## tetradymite-type Bi2Se2Te, point defect Lu_Bi, 25% Lu
r2SCAN+D4 results
calculated widest gap near the Fermi level: 1.288 eV
calculated gap between filled and empty levels: 1.288 eV
expt.: undoped Bi2Se2Te (alloy, R-3m): band gap = 0.25 eV (ARPES at 10-80 K)

## Y2Pt3PdGa2 (P3m1), point defect V_Y⁰ (next to 6 Ga, 1 Pd and 7 Pt), 32-atom cell
r2SCAN+SOC results
density of states within about 0.4 eV of the Fermi level: 0.449 states/eV per atom

## Cr2Ag2SbS6(010) surface (C2/m), 16.1 Å film
HSE06 results
mean distance to the nearest neighbour: 2.366 Å
distance between the film's outermost nuclei: 14.78 Å
shortest distance between two atoms: 2.246 Å

## Cs2NaMnH6 (P-3m1), neutral Cs interstitial, 60-atom cell
r2SCAN+rVV10 results
net spin moment of the cell: 11 μB
largest spin moment on one atom: 1.615 μB

## Li2CaBr4(110) surface (C2/m), 4.0 Å film
PBEsol+D3(BJ) results
ionization potential: 6.63 eV

## Sc8AsPS4 (Amm2)
BEEF-vdW results
density of states within about 0.4 eV of the Fermi level: 0.617 states/eV per atom

## Ba3Ti4O9 (R-3m), neutral Ba vacancy (9-fold site), 32-atom cell, from the pure elements
WC results
remark: doubtful: it includes the strain energy of another functional's geometry
formation energy: 2.10 eV

## Ni8Al(001) surface (I4/mmm), 5.2 Å film
r²SCAN results
magnetic moment: 0.53 μB/atom

## NiTcBr6 (P-31m), point defect Br_i⁰, 24-atom cell, from the pure elements
r2SCAN+rVV10 results
formation energy: 1.30 eV

## Sc5Al3(110) surface (P4/mmm), 8.8 Å film
HSE06 results
density of states within about 0.2 eV of the Fermi level: 0.741 states/eV per atom

## Sc3AlO6 (C2/m), point defect Zr_Sc (5-fold site), 1 in 12
optPBE-vdW results
net spin moment of the cell: 0.999 μB
largest spin moment on one atom: 0.486 μB

## GeBi2Te4 (R-3m), point defect Ti_Bi, 1 in 8
r2SCAN+rVV10 results
substitution energy: -1.02 eV

## BaAsF (Cmcm)
vdW-DF results
remark: doubtful: it includes the strain energy of another functional's geometry
formation energy: -2.60 eV/atom

## TiTa2Se4 (C2/m)
r²SCAN results
volume: 19.9 Å³/atom

## Y4CoCu3 (Pmm2), point defect Ni_Co, 1 in 4
HSEsol results
density of states within about 0.4 eV of the Fermi level: 0.563 states/eV per atom

## silver(I) tricyanomethanide (Ima2), atomically thin sheet, 2 layers
HLE16 results
ionization potential: 7.74 eV